First-principles data

## LaIr2SiAs (I4mm)
BLYP results
V/N: 19.5 Å^3/atom

## Ag2CdSiSeTe3 (Cm)
SevenNet-l3i5 (machine-learned potential) results
E_form: -0.24 eV per atom

## ZrTiAg (P4/mmm)
DFT-PBEsol results
density of states N(E) averaged over approximately EF ± 0.2 eV: 0.663 states/eV per atom
Voigt–Reuss–Hill shear modulus: 40.58 GPa
Young's modulus (Voigt–Reuss–Hill average): 109.1 GPa
elastic stiffness constant C11: 174.6 GPa
elastic stiffness constant C12: 59.37 GPa
elastic stiffness constant C13: 111.0 GPa

## Cu2Co2PtNi (P4/mmm), (001) biaxial strain, ε = -0.5%
DFT (LDA) results
magnetic moment per atom: 0.65 μ_B/atom

## hexagonal ZnTe (P63mc)
DFT-HSE06 results
calculated direct band gap: 2.269 eV
experiment: ZnTe (P63mc): band gap 2.3 eV (nanostructure, micro-photoluminescence of single nanowires at room temperature)

## In6GaNAs6 (R3m)
DFT-HSE06 results
calculated band gap Eg: 0.00 eV

## TiNiGe (Pnma), +1% uniaxial strain along [010]
MACE-MPA-0 (machine-learned potential) results
lowest zone-centre optic mode frequency (negative when imaginary): 84.05 cm^-1

## MgZn2In2Se6 (P1), (100) biaxial strain, ε = +2%
DFT-HSE06 results
lowest zone-centre optic mode frequency (negative when imaginary): 47.96 cm^-1

## KCu3Se2 (P-3m1), keeping the RbCu3Se2 lattice
DFT-r2SCAN results
average nearest-neighbor distance ⟨dNN⟩: 2.496 Å

## PdSn2 (Fm-3m)
DFT (LDA) results
lowest zone-centre optic mode frequency (negative when imaginary): 133.4 cm^-1

## AgCdGaSe3 (Cm)
TASK results
calculated band gap Eg: 0.92 eV

## HfW2O8 (P-3m1), (0001) biaxial strain, ε = -1.6%
rVV10 results
E_strained − E_unstrained: 2.695 meV atom⁻¹
average in-plane stress (tensile positive): -1.669 GPa

## HfSn2S2Se4 (P3m1)
DFT-HSE06 results
remark: doubtful: it includes the strain energy of another functional's geometry
E_form: -0.80 eV per atom

## AgCuHgSiSe4 (I-4)
DFT-r2SCAN results
lowest zone-centre optic mode frequency (negative when imaginary): 23.94 cm^-1

## Tl2PdCl3Br (Amm2)
DFT-r2SCAN results
lowest zone-centre optic mode frequency (negative when imaginary): 32.46 cm^-1
mean electronic dielectric constant ε∞: 3.803
orientationally averaged refractive index in the long-wavelength limit: 1.950

## Ag2AuSn2 (P3m1), pressurized to 3 GPa
DFT-PBEsol results
V/N: 20.7 Å^3/atom